First-principles data

## zinc-blende ZnS (F-43m), +1.5% uniaxial strain along [111], other dimensions held
Stillinger-Weber (force field) results
strain energy: 1.411 meV/atom
σ (uniaxial, tension positive): 1.490 GPa

## TiTaW₂ (P4mm, No. 99)
SevenNet-0 (machine-learned potential) results
V/N: 16.5 A^3/atom

## La2O2Te (I4/mmm)
PET-OMAD-S (machine-learned potential) results
V/N: 21.2 A^3/atom
experiment: volume = 22.26 Å³/atom (diffraction)

## 6H-silicon carbide, -1.5% uniaxial strain parallel to [0001]
GGA-PBEsol results
remark: without LO-TO splitting
maximum zone-center phonon frequency (no LO-TO splitting): 958 1/cm
experiment: unstrained SiC (3-layer polytype, F-43m): highest zone-centre phonon = 795 cm⁻¹ (Raman)

## LaZn (Pm3̄m, No. 221)
r²SCAN results
V/N: 26.4 A^3/atom
experiment: volume = 26.37 Å³/atom (diffraction)

## rock-salt rubidium bromide (Fm3̄m, No. 225)
LDA results
V/N: 37.0 A^3/atom
experiment: volume = 40.65 Å³/atom (diffraction)

## MgZnSe₂ (P3m1, No. 156), -0.5% biaxial strain parallel to (0001)
HSE06@PBE results
calculated VBM–CBM gap: 2.67 eV

## AlBN₂ (R3m, No. 160), -3% biaxial strain parallel to (112̄0)
mBJ results
calculated min. direct gap: 5.332 eV